Task: estimate the DFT (PBEsol) result for Cd$_{3}$MgSe$_{6}$Zn$_{2}$ (space group P3m1, no. 156) (remark: without LO-TO splitting).
Answer: highest optical phonon frequency at Γ 306 1/cm

Q: What does MACE-MPA-0 (machine-learned potential) give for Co$_{3}$Ta$_{4}$ (space group P6/mmm, no. 191) (remark: without LO-TO splitting)?
A: The highest optical phonon frequency at Γ is 258 1/cm.

Q: What does PET-MAD-S 1.6 (machine-learned potential) give for K$_{2}$N$_{2}$Ti (space group P$\bar{3}$m1, no. 164) (remark: without LO-TO splitting)?
A: The highest optical phonon frequency at Γ is 596 1/cm.

Q: What does PET-MAD-S 1.6 (machine-learned potential) give for F$_{3}$In$_{2}$P$_{3}$Sc$_{2}$ (space group C2, no. 5) (remark: without LO-TO splitting)?
A: The highest optical phonon frequency at Γ is 443 1/cm.

Task: estimate the MACE-MPA-0 (machine-learned potential) result for MgSe$_{3}$TeZn$_{3}$ (space group R3m, no. 160) (remark: without LO-TO splitting).
Answer: highest optical phonon frequency at Γ 278 1/cm

Task: estimate the r2SCAN+D3(BJ) result for C$_{4}$Cl$_{3}$CoGeO$_{4}$ (space group R3, no. 146) (at 2 GPa) (remark: without LO-TO splitting).
Answer: highest optical phonon frequency at Γ 2182 1/cm

Q: What does DFT (PBEsol) give for RuTi$_{4}$ (space group R$\bar{3}$m, no. 166) (remark: without LO-TO splitting)?
A: The highest optical phonon frequency at Γ is 265 1/cm.

Q: What does r2SCAN meta-GGA give for Ba$_{2}$Na$_{2}$O$_{2}$S$_{4}$U (space group P$\bar{1}$, no. 2) (+4.5% biaxial (001) strain at constant perpendicular cell length) (remark: without LO-TO splitting)?
A: The highest optical phonon frequency at Γ is 667 1/cm.

Task: estimate the DFT (PBEsol) result for InLiO$_{2}$ (space group P6$_{3}$/mmc, no. 194) (remark: without LO-TO splitting).
Answer: highest optical phonon frequency at Γ 904 1/cm

Task: estimate the PET-MAD-S 1.6 (machine-learned potential) result for BiSbO4 (space group I41/amd) (remark: without LO-TO splitting).
Answer: highest optical phonon frequency at Γ 779 1/cm
When BiSbO4 (C2/c) is measured, the highest zone-centre phonon is 783 cm⁻¹ (powder, Raman).

Task: estimate the r2SCAN+D3(BJ) result for naphthalene (C$_{10}$H$_{8}$) (at 0.5 GPa) (remark: without LO-TO splitting).
Answer: highest optical phonon frequency at Γ 3198 1/cm

Task: estimate the DFT (PBEsol) result for Al$_{5}$NbW$_{2}$ (space group P4/mmm, no. 123) (remark: without LO-TO splitting).
Answer: highest optical phonon frequency at Γ 351 1/cm

Task: estimate the PET-OMat-S (machine-learned potential) result for AsPt$_{2}$Sr (space group I$\bar{4}$2d, no. 122) (remark: without LO-TO splitting).
Answer: highest optical phonon frequency at Γ 313 1/cm

Task: estimate the r2SCAN meta-GGA result for LaCuGe (space group P-6m2) (-0.75% biaxial strain in the (0001) plane) (remark: without LO-TO splitting).
Answer: highest optical phonon frequency at Γ 221 1/cm

Task: estimate the PET-OMat-S (machine-learned potential) result for CrCu5As (space group P4/mmm) (remark: not the ground state; doubtful: it relaxed to a cell whose proportions differ from the given one's by over 8%; without LO-TO splitting).
Answer: highest optical phonon frequency at Γ 238 1/cm

Q: What does r2SCAN+D3(BJ) give for C$_{4}$H$_{8}$N$_{10}$S$_{8}$ (space group P$\bar{1}$, no. 2) (remark: without LO-TO splitting)?
A: The highest optical phonon frequency at Γ is 3375 1/cm.

Task: estimate the DFT (PBEsol) result for CuIrNbW (space group Pmm2, no. 25) (remark: without LO-TO splitting).
Answer: highest optical phonon frequency at Γ 240 1/cm

Task: estimate the r2SCAN+D3(BJ) result for C26H16 (space group P-1) (at 1 GPa) (remark: without LO-TO splitting).
Answer: highest optical phonon frequency at Γ 3201 1/cm

Task: estimate the MACE-MPA-0 (machine-learned potential) result for Co3Al2 (space group P4/mmm) (remark: without LO-TO splitting).
Answer: highest optical phonon frequency at Γ 367 1/cm

Task: estimate the rVV10 result for C$_{6}$H$_{3}$F$_{5}$O$_{3}$Se (space group P$\bar{1}$, no. 2) (at 1.5 GPa) (remark: without LO-TO splitting).
Answer: highest optical phonon frequency at Γ 3231 1/cm

Q: What does MACE-MPA-0 (machine-learned potential) give for AsBa$_{4}$I$_{5}$ (space group Immm, no. 71) (remark: without LO-TO splitting)?
A: The highest optical phonon frequency at Γ is 114 1/cm.

Task: estimate the PET-OMat-S (machine-learned potential) result for Al$_{2}$Co$_{2}$Pb (space group P$\bar{3}$m1, no. 164) (remark: without LO-TO splitting).
Answer: highest optical phonon frequency at Γ 344 1/cm

Task: estimate the r2SCAN meta-GGA result for Cu$_{2}$F$_{6}$Ti (space group P$\bar{3}$1m, no. 162) (remark: without LO-TO splitting).
Answer: highest optical phonon frequency at Γ 512 1/cm

Q: What does MACE-MPA-0 (machine-learned potential) give for B$_{6}$CaO$_{12}$Pb$_{2}$ (space group R$\bar{3}$, no. 148) (remark: without LO-TO splitting)?
A: The highest optical phonon frequency at Γ is 1431 1/cm.

Task: estimate the DFT (PBEsol) result for Br$_{4}$Cs$_{2}$I$_{2}$S (space group I4/mmm, no. 139) (remark: without LO-TO splitting).
Answer: highest optical phonon frequency at Γ 290 1/cm

Task: estimate the DFT (PBEsol) result for CoMo$_{5}$Ti$_{2}$ (space group Pmmm, no. 47) (remark: without LO-TO splitting).
Answer: highest optical phonon frequency at Γ 308 1/cm

Task: estimate the HSE06 hybrid DFT result for CoIr (space group Pm$\bar{3}$m, no. 221) (remark: not the ground state; without LO-TO splitting).
Answer: highest optical phonon frequency at Γ 223 1/cm

Q: What does MACE-MPA-0+D3(BJ) (machine-learned potential) give for C7H8O2Te (space group P-1) (remark: doubtful: it relaxed to a cell whose proportions differ from the given one's by over 8%; without LO-TO splitting)?
A: The highest optical phonon frequency at Γ is 3163 1/cm.

Task: estimate the DFT (PBEsol) result for Al$_{5}$As$_{2}$N$_{3}$ (space group C2, no. 5) (remark: without LO-TO splitting).
Answer: highest optical phonon frequency at Γ 621 1/cm

Task: estimate the HSE06 hybrid DFT result for AlPt$_{2}$Ti (space group P4/mmm, no. 123) (remark: without LO-TO splitting).
Answer: highest optical phonon frequency at Γ 364 1/cm

Task: estimate the DFT (PBEsol) result for ordered Ti$_{0.25}$Zr$_{0.75}$O$_{2}$ (space group P$\bar{4}$m2, no. 115) (in the HfZr$_{3}$O$_{8}$ lattice) (remark: without LO-TO splitting).
Answer: highest optical phonon frequency at Γ 648 1/cm

Q: What does PET-OMAD-S (machine-learned potential) give for B1 indium phosphide (remark: without LO-TO splitting)?
A: The highest optical phonon frequency at Γ is 172 1/cm.
As measured, InP (zinc blende, F-43m) has a highest zone-centre phonon of 302 cm⁻¹ (confocal micro-Raman).